Compound  Symmetry  Case  Functional  Remark  Result  experiment
orthorhombic Pb8STe7  Pmmm  -  PET-OMAD-S (machine-learned potential)  without LO-TO splitting  highest phonon wavenumber at q = 0 (without LO–TO splitting) 140 cm^-1  -
orthorhombic Mn2CoB2O6  Pnnm  -  PBE+U  -  magnetic moment per atom 0.00 Bohr magnetons per atom  -
hexagonal BaTiO3  -  -2% (0001) biaxial strain  GGA-PBE  -  volume per atom 13.1 Å³/atom  unstrained BaTiO3 (P63/mmc): volume = 13.21 Å³/atom (296 K, diffraction)
MoS2  -  sheet  HSE06@PBE  -  electron affinity 3.65 eV  -
tetragonal BaPt2Te3  P41212  -  GGA-PBE  doubtful  hole eff. mass (directional harmonic avg.) 0.549 m₀  -
tetragonal Hf2TiMoN4  P4mm  -  PET-OMat-S (machine-learned potential)  -  formation energy -1.40 eV/atom  -
VMoP2  P-6m2  -  GGA-PBE  -  density of states N(E) averaged over approximately E_F ± 0.2 eV 0.792 states/eV per atom  -
rhombohedral In5P4As  R3m  -  GFN1-xTB (tight binding)  -  lowest Γ-point phonon frequency excluding acoustic modes (imaginary reported as negative) 25.97 cm^-1  -
tetragonal Pb5STe4  I4/mmm  -  GGA-PBE  -  a-axis length 4.583 angstrom; lattice constant c 32.26 angstrom; density 7.736 g/cm3; mean nearest-neighbour (NN) spacing 3.154 angstrom  -
tetragonal BaPbZr2O6  P4/mmm  -3% strain applied along the [110] axis  revPBE  -  average electron effective mass 0.50 m₀  -
HfSTe  -  2D slab, under an in-plane biaxial strain of +1%  GGA-PBE  -  lowest Γ-point phonon frequency excluding acoustic modes (imaginary reported as negative) 73.26 cm^-1  -
chalcopyrite AgGaSe2  I-42d  -1.2% (001) biaxial strain  GGA-PBEsol  -  volume per atom 24.1 Å³/atom  unstrained AgGaSe2 (I-42d): volume = 24.42 Å³/atom (diffraction)
Ba2Co2CrF12  P-1  -  PBE+U  -  calculated band gap on the k-point mesh, which may exceed the true gap (0 if below 0.1 eV) 0.00 eV  -
tetragonal CoNi3  I4/mmm  +3% strain applied along the [001] axis  DFT-LDA  -  density of states N(E) averaged over approximately E_F ± 0.2 eV 1.287 states/eV per atom; Fermi-surface average of v_F 2.568 10⁵ m/s; degree of spin polarisation around E_F -72.19 %; largest single-site spin moment (m_max) 1.642 μB  unstrained CoNi3 (alloy, Fm-3m): ordered moment = 1.9 μB (for Co, neutron diffuse scattering)
rhombohedral PdAgAl4  R-3m  pressure: 7.5 GPa  GGA-PBE  -  volume per atom 17.0 Å³/atom  -
hexagonal Ni4GeSn  P-6m2  pressure: 7.5 GPa  r²SCAN  -  density of states N(E) averaged over approximately E_F ± 0.2 eV 0.562 states/eV per atom  -
BiScS3  -  2D slab  GGA-PBEsol  -  calculated band gap E_g 2.04 eV  -
monoclinic Ta5HfC3Si3  Cm  -  PW91  doubtful: it includes the strain energy of another functional's geometry  formation energy -0.43 eV/atom  -
VTaSi2  Pmmm  -  PET-MAD-S 1.6 (machine-learned potential)  -  K_0 162 GPa  -
LiPdSi2  Cmcm  -  PET-OMat-S (machine-learned potential)  -  volume per atom 15.9 Å³/atom  -
monoclinic Cd4HfSnO8  P2/m  pressure: 7.5 GPa  GGA-PBE  -  volume per atom 12.7 Å³/atom  -
orthorhombic Ru3Ni  Immm  -  vdW-DF-cx  -  density of states N(E) averaged over approximately E_F ± 0.2 eV 1.151 states/eV per atom; Fermi-surface average of v_F 3.386 10⁵ m/s  -
monoclinic In2AlN2As  Pm  (010) plane strained biaxially by +1.6%, remaining dimensions unchanged  r²SCAN  -  density of states N(E) averaged over approximately E_F ± 0.4 eV 0.112 states/eV per atom  -
tetragonal Mn4SeTe3  P4mm  -  MS2  -  magnetic moment per atom 0.00 Bohr magnetons per atom  -